Formula & Symmetry & System & Theory & Remark & Result & lab value \\
\hline
monoclinic SmPO$_4$ & P2$_1$/c & - & RPBE & of the electrons alone, at long wavelengths & optical index n 1.85; refractive index anisotropy (Δn) 0.0897 & - \\
tetragonal GdRh$_2$Si$_2$ & I4/mmm & - & LDA & - & cell volume per atom 15.8 Å3/atom & - \\
AlB2-type ScB$_2$ & - & - & revTPSS & - & cell volume per atom 9.9 Å3/atom & volume 10.08 Å³/atom (diffraction) \\
cubic SrF$_2$ & - & - & revPBE & - & C$_{33}$ 107 GPa; C$_{44}$ 24.3 GPa; C$_{66}$ 24.3 GPa & C44 31.7 GPa (cubic, single crystal, 298 K) \\
Ba2 Cu1 O6 Te1 & C2/m, #12 & - & vdW-DF-cx & - & heat of formation -1.92 eV per atom & - \\
tetragonal RbSn$_2$Br$_5$ & I4/mcm & cell and ions relaxed in r2SCAN+rVV10 & G0W0@r2SCAN & - & calculated smallest direct band-gap energy E$_g$,dir 4.19 eV & optical gap 3.2 eV (powder, optical spectroscopy) \\
tetragonal Fe$_2$B & I4/mcm & - & vdW-DF-cx & - & heat of formation -0.35 eV per atom & formation enthalpy -71.2 kJ/mol (tetragonal) \\
D019 Mg$_{0.75}$Cd$_{0.25}$ & - & - & OFR2 & - & heat of formation -0.07 eV per atom & formation enthalpy -22 kJ/mol for Mg3Cd (D019) \\
monazite EuPO$_4$ & - & - & r2SCAN+rVV10 & - & local spin moment on Eu 5.99 Bohr magnetons & - \\
tetragonal CuFeSe$_2$ & P$\bar{4}$2m & - & vdW-DF2 & - & cell volume per atom 23.6 Å3/atom & CuFeSe2 (P-42c): volume 21.12 Å³/atom (diffraction) \\
Heusler Ni$_2$MnIn & - & - & BEEF-vdW & - & heat of formation -0.13 eV per atom & formation enthalpy -98 kJ/mol (give or take 0.021, by direct reaction calorimetry) \\
La$_2$Hf$_2$O$_7$ pyrochlore & - & - & BLYP & the highest polar mode's & ν$_{TO}$(Γ) 463 cm^-1 & - \\
NaCl-type CaSe & - & - & LDA & - & cell volume per atom 24.3 Å3/atom & - \\
pyrite FeS$_2$ & Pa$\bar{3}$ & - & LAK & - & lattice constant a 5.983 Å & a = 5.42 Å (C2 (pyrite type), diffraction) \\
Ce3Ga3Ge2O10S3 & P-62c & - & RPBE & - & local spin moment on Ce 0.93 Bohr magnetons & - \\
orthorhombic Fe$_2$TiO$_4$ & Imma & - & revPBE & - & cell volume per atom 11.1 Å3/atom & Fe2TiO4 (Fd-3m): volume 11.14 Å³/atom (diffraction) \\
rock-salt RbF & - & geometry optimized with r2SCAN & r2SCAN with independent particles and HSE06's gap, where absorption reaches 1 per μm & by direct transitions alone, 0.15 eV above the indirect gap & calculated optical bandgap 7.79 eV & band gap 10.3 eV (NaCl structure) \\
defect chalcopyrite CdGa$_2$S$_4$ & I$\bar{4}$ & geometry optimized with r2SCAN & QSGW & - & calculated VBM–CBM gap 4.23 eV & band gap 3.44 eV (defect chalcopyrite, 298 K) \\
α-CsPbCl$_3$ & - & - & r2SCAN-L & - & lattice constant a 5.665 Å & a = 5.61 Å (cubic perovskite) \\
Cs3Nb2AsSe11 & Cc & on the r2SCAN+rVV10 structure & DD-RSH-CAM with spin-orbit coupling & - & calculated VBM–CBM gap 2.35 eV & - \\
cattierite (CoS$_2$) & - & - & B3LYP & - & calculated VBM–CBM gap 0.99 eV & band gap 0 eV (a metal, no gap) \\
1T-ZrS2 & P-3m1 & - & vdW-DF3-opt2 & - & cell volume per atom 22.2 Å3/atom & - \\
rhombohedral LuFe$_2$O$_4$ & R$\bar{3}$m & - & rev-vdW-DF2 & - & heat of formation -2.13 eV per atom & - \\
magnetite (Fe3O4) & Fd-3m & - & BLYP & - & effective isotropic shear modulus μ 56.1 GPa; isotropic Young's modulus 151 GPa; isotropic transverse contraction ratio 0.342; C$_{11}$ 218 GPa; C$_{12}$ 129 GPa; C$_{13}$ 129 GPa & shear modulus 60.3 GPa (magnetite, inverse spinel, single crystal, VRH average from single-crystal constants, GHz ultrasonic interferometry), Young's modulus 219 GPa (magnetite), Poisson's ratio 0.27, C11 275 GPa (magnetite, spinel, single crystal, 298 K), C12 106 GPa (magnetite, single crystal, 298 K) \\